Computed values

* monoclinic NaSi (space group C2/c): r2SCAN meta-GGA cell volume per atom 23.7 A^3/atom; vs lab value: volume 24.23 Å³/atom (293 K, diffraction)
* Y3PtAg2 (space group P-3m1), (10-12) surface: r2SCAN meta-GGA electron work function 3.34 eV
* MgZn4O5 (space group I-4m2): r2SCAN+rVV10 shear modulus μ 41 GPa, Young modulus 114 GPa
* orthorhombic ZnSc6S4 (space group Cmcm): r2SCAN meta-GGA cell volume per atom 18.8 A^3/atom
* A15 Mo3Pt (space group Pm-3n), (310) surface: r2SCAN meta-GGA electron work function 4.44 eV
* BaAl2O(BO3)2 (space group R32): HSE06 hybrid DFT cell volume per atom 14.9 A^3/atom
* tetragonal SmBiOS2 (space group P4/nmm): r2SCAN+rVV10 (remark: 4f moments left out) total magnetic moment per atom 0.00 μB per atom
* TiNiCu (space group I4mm), (103) surface: the study of adsorption in HSE06 (starting from r2SCAN's structures) adsorption energy E_ads of N at the HSE06 level -2.55 eV
* monoclinic Ti2FeRu4RhB2 (space group P2/m), (100) surface: r2SCAN meta-GGA surface formation energy 2.73 J/m2
* InGaO2 (space group Ima2): r2SCAN meta-GGA calculated energy band gap 0.56 eV
* rhombohedral Cu5Ge (space group R32): GGA-PBEsol bulk modulus 156 GPa
* Mn2RuSi (space group F-43m): r2SCAN meta-GGA E_f -0.37 eV/atom
* monoclinic Li2Ga7 (space group C2/m): r2SCAN+rVV10 cell volume per atom 18.6 A^3/atom
* Be2AlO2N (space group Cmc21): HSE06 hybrid DFT E_f -2.32 eV/atom
* Mg2RhSi2 (space group C2/m), (31-1) surface: r2SCAN meta-GGA surface formation energy 1.21 J/m2
* wolframite-type MgWO4 (space group P2/c): HSE06 (on a learned potential's structures, which DFT didn't relax again where its forces were small, with any size correction from that potential's own relaxations, and in HSE06's lattice) HSE06 migration barrier of interstitial H along the lowest-energy path 0.988 eV
* ScAl3N4 (space group Cm), interstitial Au: r2SCAN meta-GGA relaxation volume of one Au interstitial 24.3 Å3, change in total magnetic moment of the cell on adding one Au atom 1 μB
* monoclinic ZrMoO5 (space group C2/c): HSE06, of the electrons alone, at long wavelengths refractive index 1.828, birefringence 0.149
* orthorhombic CaIrSn (space group Pnma), Vac_Ca^0, Ca-rich regime: r2SCAN meta-GGA E_f 3.19 eV
* tetragonal Hg3ZnSe4 (space group I-42m), (001) surface: r2SCAN meta-GGA E_vac − E_VBM 5.52 eV
* CuMg2GaS4 (space group I-42m): r2SCAN+rVV10 density 3.16 g cm⁻³, energy above the convex hull of competing phases 54 meV/atom, cohesion energy 4.04 eV/atom
* monoclinic KGeTaO5 (space group C2/c): HSE06 hybrid DFT E_f -2.36 eV/atom
* willemite (Zn2SiO4), Ti_Si: r2SCAN, against HSE06's band edges donor energy level below the bottom of the conduction band 4.29 eV, min(ET − EV, EC − ET) for the deepest defect level 0.55 eV, defect emission peak energy 3.29 eV, classical capture barrier height in the configuration coordinate diagram 2.71 eV
* petedunnite (CaZnSi2O6): an estimate of Ce³⁺'s light (r2SCAN+U ΔSCF and a learned potential's force constants) estimated Ce³⁺ Stokes shift 0.26 eV, estimated bandwidth of each component of the Ce³⁺ emission doublet at 300 K 215 meV
* DyTaN2 (space group Pnma): r2SCAN meta-GGA cell volume per atom 12.5 A^3/atom
* Y9Ga5S21 (space group P63), (10-11) surface: r2SCAN meta-GGA (remark: perhaps lowered by a distortion) surface formation energy 0.78 J/m2
* Cr2O3 (space group R-3c), (01-12) surface: r2SCAN+U E_vac − E_VBM 5.43 eV
* Gd2CoSn6 (space group Cmmm): r2SCAN meta-GGA cell volume per atom 24.5 A^3/atom
* As4Se3 (space group R-3m): r2SCAN+rVV10 calculated energy band gap 0.00 eV
* antiperovskite Sc3AlC (space group Pm-3m): r2SCAN meta-GGA bulk modulus 106 GPa
* tetragonal MgPd5S (space group P4/mmm): r2SCAN meta-GGA shear modulus μ 50 GPa, Young modulus 134 GPa
* tetragonal YSi3 (space group I4/mmm): r2SCAN meta-GGA shear modulus μ 54 GPa, Young modulus 136 GPa